Benchmark for PrZr3F15 (R3m)

Volume
- calculated, r2SCAN: 14.34 Å³/atom
- calculated, PBE: 14.77 Å³/atom
- lab: 14.09 Å³/atom (293 K, diffraction)